Computed values

MgSi₂O₅ (001) in Cmcm, film thickness 9.6 Å by HSE06 -> calculated min. direct gap 5.248 eV
CsPbAs (010) in R3m, film thickness 10.9 Å by HSE06 -> calculated min. direct gap 1.052 eV
AgZnInSe₃ in Cm by sX-LDA -> calculated min. direct gap 0.811 eV
Ta₂W₂O₁₁ in R-3m, free-standing 2D crystal, layer count 1 by HISS -> calculated min. direct gap 5.226 eV
In₄AlN₂As₃ (11-20) in R3m, film thickness 3.9 Å by HSE12 -> calculated min. direct gap 2.753 eV
AcBr₂I (110) in Cmcm, film thickness 8.9 Å by HSE06 -> calculated min. direct gap 3.947 eV
AuInTe₂ (100) in P2₁, film thickness 13.7 Å by optB88-vdW -> calculated min. direct gap 0.676 eV
InAlPAs (100) in Pmm2, film thickness 10.2 Å by HSE06 -> calculated min. direct gap 1.969 eV
Hg₂ZnSeTe₂ (010) in Cm, film thickness 6.6 Å by HSE03 -> calculated min. direct gap 1.599 eV
GeSiO₄ (001) in P-42₁m, film thickness 16.8 Å by PBE0@PBE -> calculated min. direct gap 3.703 eV
α-dimagnesium tricarbide (100), film thickness 13.2 Å by HSE06 -> calculated min. direct gap 2.083 eV
rubidium trichlorostannate (RbSnCl₃) in P2₁/m, (100) surface plane, film thickness 10.9 Å by HISS -> calculated min. direct gap 4.585 eV
Cs₃VO₂S₂ (100) in Imm2, film thickness 9.8 Å by HISS -> calculated min. direct gap 3.391 eV
lanthanum scandium oxide (LaScO₃) in P-6m2, (11-20) surface plane, film thickness 8.9 Å by HISS -> calculated min. direct gap 2.780 eV [experiment: bulk LaScO3 (Pnma): band gap 6.0 eV (onset of optical conductivity)]
stannite copper cadmium germanium sulfide (100), film thickness 13.6 Å by HSE12s -> calculated min. direct gap 1.709 eV [experiment: bulk Cu2CdGeS4 (orthorhombic, Pmn21): band gap 2.05 eV]
strontium trisulfide (SrS₃) in Aea2, (100) surface plane, film thickness 6.7 Å by r²SCAN -> calculated min. direct gap 1.471 eV
BaMgAsF, slab model of the (100) surface, ~11 Å thick, indexed on the ordered crystal's axes, outermost As replaced by Bi by HISS -> calculated min. direct gap 0.973 eV
KTlS in P2₁/m by GGA-PBEsol -> calculated min. direct gap 1.660 eV
Ca2SnTe3 in Immm, (010) surface, 9.5 Å film by r²SCAN -> calculated min. direct gap 1.522 eV
Rb₂PtAs₂ (100) in Cmcm, film thickness 13.2 Å by HISS -> calculated min. direct gap 1.039 eV
CsTiSeS₂ (110) in P-1, film thickness 10.3 Å by HSEsol -> calculated min. direct gap 1.063 eV
Cu₂HgGeS₃Se in Cm by HSE06 -> calculated min. direct gap 1.014 eV
Cd₄HgS₄Se (100) in Imm2, film thickness 8.3 Å by r²SCAN -> calculated min. direct gap 1.602 eV
InGa₂AlO₆ (11-20) in R-3, film thickness 5.2 Å by r²SCAN+D4 -> calculated min. direct gap 2.673 eV